According to SevenNet-0 (machine-learned potential), rhombohedral PdAg2Sn4 (No. 166) has a volume per atom of 24 A^3/atom.
According to HSE06, rhombohedral ordered AlAs0.4P0.6 (No. 160) has a volume per atom of 21 A^3/atom.
At the LAK level, tetragonal HfTiN (No. 129) shows a volume per atom of 14 A^3/atom.
At the LDA level, monoclinic WMo2STe3Se2 (No. 8) (+3% isotropic strain within the (001) plane) shows a volume per atom of 23 A^3/atom.
According to LDA, orthorhombic Sr2PtP (No. 38) has a volume per atom of 25 A^3/atom.
According to MACE-MPA-0 (machine-learned potential), orthorhombic Y3TaSe7 (No. 63) has a volume per atom of 26 A^3/atom.
According to SevenNet-0 (machine-learned potential), Mg4Cu3AgAl4 (P2/m) has a volume per atom of 17 A^3/atom.
According to r2SCAN+SOC, monoclinic CaYZn (No. 8) has a volume per atom of 28 A^3/atom.
At the vdW-DF3-opt1 level, tetragonal ordered Mg0.5Hg0.5Te (No. 115) (+0.5% isotropic strain within the (001) plane) shows a volume per atom of 34 A^3/atom.
At the PBEsol level, Mg2SiGeSe6 (R3) shows a volume per atom of 22 A^3/atom.
According to r2SCAN, orthorhombic Sr2GeSe4 (No. 40) has a volume per atom of 29 A^3/atom. Experiment gives it a volume of 28.70 Å³/atom (diffraction).
At the SCAN+rVV10 level, tetragonal Ir3NiSi2 (No. 115) shows a volume per atom of 14 A^3/atom.
According to vdW-DF-cx, monoclinic SrCdIn (No. 12) has a volume per atom of 28 A^3/atom.
According to PBEsol, tetragonal Si5C (No. 119) (+2.25% isotropic strain within the (001) plane) has a volume per atom of 17 A^3/atom.
According to r2SCAN, tetragonal ordered Zr2Ge0.5Si0.5 (No. 97) has a volume per atom of 20 A^3/atom.
At the PBEsol level, cubic Ba2FeH6 (No. 225) shows a volume per atom of 13 A^3/atom.